How well do first-principles methods describe perovskite BaSnO3?

Shear modulus. Calculations give 88.78 GPa with PBE, 106.6 GPa with r2SCAN+D3(BJ), 96.3 GPa with vdW-DF3-opt2, 102 GPa with HSE06, 106 GPa with r2SCAN+rVV10, 96.8 GPa with PBEsol, 104 GPa with r2SCAN+D4, 103 GPa with PBE0, 104 GPa with LDA, 111 GPa with r2SCAN0, 92.05 GPa with PBE+D3(BJ), 90.18 GPa with SevenNet-l3i5 (machine-learned potential), 87.35 GPa with PET-OMat-S (machine-learned potential) and 95.12 GPa with AM05. Experiment gives 99.9 GPa (cubic, ceramic, 298 K, about 95% dense).

Lattice thermal conductivity at 300 K. Calculations give 7.95 W/(m K) with Boltzmann equation in the hybrid HSE06, by the Boltzmann equation in HSE06, 9.09 W/(m K) with Boltzmann equation in r2SCAN+rVV10, 8.9 W/(m K) with Boltzmann equation in PET-MAD, on a structure that the potential relaxed and DFT didn't, by the Boltzmann equation in a learned potential, 8.4 W/(m K) with r2SCAN, 8 W/(m K) with Boltzmann equation in the hybrid HSE06 and 8.42 W/(m K) with Boltzmann equation in r2SCAN. In the lab it is 9.7 W/(m K) (thermal conductivity, cubic, ceramic, 298 K, about 95% dense, laser flash) and 13.2 W/(m K) (thermal conductivity, single crystal, 300 K, 3-omega).

Longitudinal speed of sound. Calculations give 6.46 km/s with r2SCAN+D4, 5.953 km/s with SevenNet-0 (machine-learned potential), 6.408 km/s with HSE06, 6.244 km/s with PBEsol, 6.422 km/s with r2SCAN, 6.144 km/s with SevenNet-l3i5 (machine-learned potential), 6.314 km/s with PET-OMAD-S+D3(BJ) (machine-learned potential), 6.47 km/s with r2SCAN+D3, 6.26 km/s with vdW-DF-cx, 6.041 km/s with PBE, 6.472 km/s with LAK, 6.422 km/s with LDA, 6.21 km/s with vdW-DF3-opt2 and 6.1 km/s with rVV10. Experiment gives 6.37 km/s (at 95% of full density, at room temperature, by ultrasonic pulse-echo, on a polycrystal) and 6150 m/s, or 6.15 km/s (cubic perovskite).

Static dielectric constant. Calculations give 22.33 with PBEsol, 18.3 with r2SCAN, 18 with r2SCAN+D4, 21 with LDA, 24.6 with PBE, 21.1 with B3LYP, 17.6 with r2SCAN+rVV10, 27.3 with RPBE, 16.5 with r2SCAN0, 19.1 with PBE0, 19.4 with HSE06, 17.4 with r2SCANh, 26.5 with revPBE and 18.4 with HSEsol. In the lab it is 20 (perovskite, ceramic).

Thermal expansion at 300 K. Calculations give 9 10⁻⁶/K with r2SCAN, quasi-harmonic to first order, 9 10⁻⁶/K with r2SCAN and 9.866 10⁻⁶/K with PBEsol. In the lab it is 9.3 10⁻⁶/K (ceramic, 300 to 1773 K, 95% dense, dilatometry).

Band gap. Calculations give 0.78 eV with LDA, 0.82 eV with PBEsol, 2.97 eV with GW (G₀W₀@r2SCAN), 0.48 eV with PBE, 3.20 eV with GW (G₀W₀@HSE06), 4.21 eV with QSGW, on the r2SCAN structure, 1.56 eV with r2SCAN, 1.48 eV with GW (G₀W₀@PBEsol), 2.25 eV with GW (G₀W₀@LDA), 0.00 eV with vdW-DF2, 2.89 eV with PBE0, 2.05 eV with GW (G₀W₀@PBE), 0.74 eV with PBEsol+D3(BJ) and 0.43 eV with WC. Measurements give 3.15 eV (powder, diffuse reflectance), 2.99 eV (cubic perovskite, single crystal, 298 K, indirect, melt-grown, undoped, optical absorption), 3.1 eV (perovskite) and 2.95 eV (cubic perovskite, single crystal, optical transmission).